Simulation summary

Si7Ge (Cm) by HSE06@PBE -> calculated lowest direct band-gap energy E$_{dir}$ 1.237 eV
ordered Ti$_{0.5}$Hf$_{0.5}$S$_2$ (P$\bar{3}$m1, No. 164) by PBE+D3(BJ) (remark: doubtful: the gap is so narrow that the bands may be crossed or inverted) -> calculated lowest direct band-gap energy E$_{dir}$ 0.381 eV
cubic CsPbF$_3$ by mBJ -> calculated lowest direct band-gap energy E$_{dir}$ 3.577 eV
KSbS2 (R-3m), on the lattice of KYS2 by DFT (r2SCAN) -> calculated lowest direct band-gap energy E$_{dir}$ 1.594 eV [expt.: unstrained KSbS2 (C2/c): band gap 1.67 eV (polycrystal, 300 K, database entry flagged as not calculated)]